formula & space group & system & experimental value & functional & elastic Debye temperature [K] \\
\hline
SnSi3 & P3m1 & +2% biaxial strain in the (0001) plane & - & PBEsol & 390.0 \\
As1 In2 P1 & R$\bar{3}$m & - & - & r2SCAN+D4 & 282.2 \\
Mo1 Nb1 V1 & I4mm & - & - & r2SCAN & 225.1 \\
TiNbC2 & P-3m1 & - & - & PBEsol & 754.8 \\
Ga1 In1 N2 & P3m1 & - & - & PBEsol & 460.5 \\
fcc Ir & Fm$\bar{3}$m & - & Debye temperature = 420 K (calorimetric, fit of specific heat) & PBEsol & 448.9 \\
As2 B1 Ga1 & P$\bar{4}$m2 & - & - & PBEsol & 440.4 \\
In1 N2 Sc1 & P4/nmm & - & - & PBEsol & 624.8 \\
Au1 Ge1 Li1 & P6$_{3}$/mmc & - & - & PBEsol & 209.1 \\
alpha-Sn & Fd-3m & -0.5% biaxial strain in the (001) plane & unstrained Sn (gray, Fd-3m): Debye temperature = 210 K & PBEsol & 199.4 \\
As2 Mg3 & C2/m & - & - & PET-OMAD-S (machine-learned potential) & 318.3 \\
Au1 Cu1 Sn2 & P$\bar{3}$m1 & - & - & r2SCAN & 218.2 \\
D022 TiAl3 & I4/mmm & at 1.5 GPa & TiAl3 (I4/mmm) at ambient pressure: Debye temperature = 681 K (single crystal, 295 K, from elastic constants, ultrasonic velocities) & PBEsol & 690.6 \\
C2 Si1 Ti1 & P$\bar{4}$m2 & - & - & PBEsol & 590.5 \\
In1 K1 Se2 & I4/mcm & - & - & PBEsol & 187.2 \\
O8 Sn3 W1 & Immm & - & - & PET-OMAD-S (machine-learned potential) & 453.1 \\